Computed values

Crystal, Symmetry, System, experimental value, Functional, Remark, Result
C3H12GaN, R3m, at 8 GPa, -, r2SCAN+D4, doubtful, mean electron effective mass 1.54 m_e
Be2SnGePAs3, P1, -, -, PBEsol, -, volume 20 Å³/atom
orthorhombic CuIn3Bi3, "Fmm2, no. 42", -, -, PET-OMAD-S (machine-learned potential), doubtful: it relaxed to a cell whose proportions differ from the given one's by over 8%; without LO-TO splitting, highest zone-center phonon frequency 148 cm-1
InSiTe3, -, "sheet, -3% biaxial strain in its plane", -, GW (G0W0@r2SCAN), -, computed band gap 1.9 eV
V2TiSi2C5, P3m1, +0.5% biaxial strain in the (0001) plane, -, r²SCAN, "doubtful: the average over energy may be far from the value at the Fermi level itself, and can even change the other way", density of states within about 0.2 eV of the Fermi level 0.410 states/eV per atom
monoclinic C5FeO5, "C2/c, no. 15", at 1 GPa, C5FeO5 (C2/c) at ambient pressure: volume = 16.01 Å³/atom (diffraction), rVV10, -, volume 14 Å³/atom
H4MnO2Cl2, C2/m, "+3% uniaxial strain along [001], other dimensions held", -, CHGNet 0.3.0 (machine-learned potential), not the ground state; doubtful: it relaxed to a cell whose proportions differ from the given one's by over 8%, "energy relative to the unstrained cell 0.847 meV/atom; uniaxial stress, positive in tension 0.608 GPa"
BaAg2C2O6, P-3, on the lattice of PbAg2C2O6, -, LDA, doubtful, hole mass (harmonic mean over directions) 2.496 m_e
orthorhombic Mn2HfMoO8, "Cmmm, no. 65", -, -, PBEsol, -, shear modulus (Hill average) 110.0 GPa; Young's modulus (Hill average) 285.5 GPa; largest spin moment on one atom 2.553 μB; Poisson's ratio (Hill average) 0.297; longitudinal speed of sound in a polycrystal 7.485 km/s; transverse speed of sound in a polycrystal 4.019 km/s
rhombohedral ordered In0.5Ga0.5P0.25Sb0.75, "R3m, no. 160", -, -, PET-OMAD-S (machine-learned potential), -, lowest optical phonon at the zone centre (negative if imaginary) 19.21 cm⁻¹
orthorhombic Sr4AuCu3, "Pmm2, no. 25", -, -, BEEF-vdW, -, volume 30 Å³/atom
hexagonal PuS, "P6_3/mmc, no. 194", started as wurtzite, -, SevenNet-0 (machine-learned potential), -, energy relative to the Pm-3m structure 62.39 meV/atom
trigonal CoAuCuBi3, "P-3m1, no. 164", -, -, MACE-MPA-0 (machine-learned potential), -, bulk modulus 69 GPa
CdHgSe2, Fd-3m, -, -, TM, -, density of states within about 0.4 eV of the Fermi level 0.389 states/eV per atom
NaLiMgZrSe4, P2/m, -, -, AK13, doubtful, mean electron effective mass 0.67 m_e
hexagonal ordered Hf2Sc0.5Ga0.5N, "P-6m2, no. 187", -, -, PBEsol, -, volume 16 Å³/atom
rhombohedral ordered Hg0.5Zn0.5S0.5Se0.5, "R3m, no. 160", +3% biaxial strain in the (0001) plane, -, PBEsol, -, lowest optical phonon at the zone centre (negative if imaginary) 34.38 cm⁻¹
triclinic AlAsO4, "P1, no. 1", -, -, MGGAC, -, computed band gap 2.8 eV
hexagonal VC, "P6_3/mmc, no. 194", started as NiAs type, "VC (NaCl type, Fm-3m): band gap = 0 eV (a metal, no gap)", HSE06, -, computed band gap 0.0 eV
orthorhombic ordered Cd0.6Hg0.4S, "Imm2, no. 44", "+1.5% biaxial strain in the (001) plane, other dimensions held", -, PBEsol, doubtful: the gap is so narrow that the bands may be inverted, mean electron effective mass 0.04 m_e
MnCo2Ge, Fm-3m, -2% biaxial strain in the (111) plane, unstrained MnCo2Ge (Fm-3m): saturation moment per atom = 1.278 μB (saturation magnetisation), PBEsol, -, net magnetic moment 1.2 μB/atom
hexagonal Au2Sb3, "P6_3/mmc, no. 194", -, -, PBEsol, -, density of states within about 0.2 eV of the Fermi level 0.482 states/eV per atom; elastic constant C11 99.77 GPa; elastic constant C12 95.37 GPa; elastic constant C13 79.49 GPa; elastic constant C33 105.5 GPa; elastic constant C44 -4.20 GPa
C4H12F4O2Se2Sn2, P-1, -2.4% uniaxial strain along [100], -, rVV10, -, volume 12 Å³/atom
rhombohedral Ga5N4Sb, "R3m, no. 160", "+1% biaxial strain in the (0001) plane, other dimensions held", -, GFN1-xTB (tight binding), -, "energy relative to the unstrained cell 2.050 meV/atom; mean in-plane stress, positive in tension 2.098 GPa"
MnFe2PtNi2, P4mm, +2% biaxial strain in the (001) plane, -, PBEsol, doubtful, lattice constant a 2.669 Å; lattice constant c 10.22 Å; density 10.92 g/cm³; mean distance to the nearest neighbour 2.508 Å; shortest distance from Pt to its first shell of neighbours 2.644 Å; longest distance from Pt to its first shell of neighbours 2.687 Å
orthorhombic Ba2Lu2O5, "Ima2, no. 46", +1.5% biaxial strain in the (100) plane, -, MACE-MPA-0 (machine-learned potential), -, volume 18 Å³/atom
LuMnRuGe2, I-4m2, -, -, r²SCAN, -, net magnetic moment 0.6 μB/atom
monoclinic C14H24N2NiO15P4, "C2/c, no. 15", -, -, M08-SO, -, largest spin moment on one atom 1.736 μB
rhombohedral SmAuO2, "R-3m, no. 166", -, -, r²SCAN, -, density of states within about 0.2 eV of the Fermi level 1.194 states/eV per atom; mean Fermi velocity 0.515 10⁵ m/s; spin polarisation near the Fermi level 100 %; largest spin moment on one atom 4.909 μB
rhombohedral Zr2IrCo, "R-3m, no. 166", -, -, OFR2, doubtful: it includes the strain energy of another functional's geometry, formation energy -0.6 eV/atom
cubic CoNi5Te8, "F-43m, no. 216", -, -, HSE06, -, computed band gap 0.0 eV
SrAuSe2, C2/m, -, -, LC-ωPBE, -, computed band gap 5.4 eV